When substitutional Si on the As site (Si_As) in SbAsTe3 [No. 62] (1 in every 8 substituted) is calculated with r²SCAN+D3(BJ), the calculated widest gap in the density of states around EF is 0.221 eV and the calculated gap between the highest occupied and lowest unoccupied levels is 0.000 eV.
We ran OFR2 on Ga substituting for Si (5-fold site) in La2VIr4Si3 [P-4m2] (1 in 9) (remark: doubtful: it includes the strain energy of another functional's geometry) and found that its ΔE_sub is 0.82 eV.
Measurements on CdTe (P63mc) find a band gap of 1.47 eV (film, UV-Vis absorption). When a neutral H interstitial in wurtzite CdTe [P63mc] (36-atom cell) is calculated with DFT-r2SCAN, the calculated widest gap in the density of states around EF is 1.109 eV and the calculated gap between the highest occupied and lowest unoccupied levels is 0.000 eV.
We ran BEEF-vdW on palladium tin antimonide (Pd8SnSb2) [No. 12] (remark: doubtful: it includes the strain energy of another functional's geometry) and found that its ΔHf is -0.42 eV per atom.
We ran DFT-r2SCAN on the (0001) surface plane of η-TiNi3 [No. 194] (slab thickness = 14.4 Å) and found that its average nearest-neighbor distance ⟨dNN⟩ is 2.464 Å, its vertical distance between the film's topmost and bottommost nuclei is 12.31 Å and its minimum nearest-neighbour distance is 2.422 Å.
We ran DFT-r2SCAN on the (10-10) surface of Mg2Ni3In [P63/mmc] (8.8 Å film) and found that its surface energy is 1.52 J/m².
When the (10-10) surface of In3Sb2 [P-3m1] (12.7 Å film) is calculated with r²SCAN+SOC, the work function Φ is 4.30 eV.
When neutral interstitial In (In_i) in indium aluminum sulfide (InAlS3) [No. 194] (supercell size: 30 atoms, reference: pure elements) is calculated with DFT-PBEsol, the formation energy E_f is 2.19 eV.
We ran DFT-HSE06 on Na substituting for Sr in SrLa2Ag [P4mm] (1 in 8) and found that its ΔE_sub is 0.38 eV.
We ran HSEsol on a slab model of the (110) surface of gadolinium platinum silicide (GdPtSi) (~7 Å thick) and found that its DOS near EF (about ±0.2 eV) is 0.424 states/eV per atom, its electron spin polarization in an energy window around EF is 13.60 % and its largest on-site spin moment is 7.150 μB.
When an atomically thin sheet of BiAsSe3 is calculated with DFT-r2SCAN, the ionization energy is 5.90 eV.
When Na4Zn2FeCuF12 [Cm] is calculated with optPBE-vdW, the magnetic moment is 0.22 μB per atom.
We ran HSEsol on niobium tungsten molybdenum selenide (NbWMo2Se8) [No. 44] and found that its DOS near EF (about ±0.4 eV) is 0.194 states/eV per atom.
We ran DFT-PBEsol on the La-Sc-Ni compound LaScNi4 [No. 191] and found that its volume is 16.3 Å^3/atom.
We ran DD-r²SCANH on ordered CsNa0.5Li0.5GeF6 [No. 5] and found that its optical transition energy (median) is 20.71 eV.
We ran MACE-MPA-0 (machine-learned potential) on In2SbSe [P4/mmm] and found that its Hill-averaged shear modulus GH is 21.79 GPa, its Young's modulus (Voigt–Reuss–Hill average) is 56.48 GPa, its C11 is 68.12 GPa, its C12 is 42.33 GPa, its C13 is 23.81 GPa and its C33 is 99.94 GPa.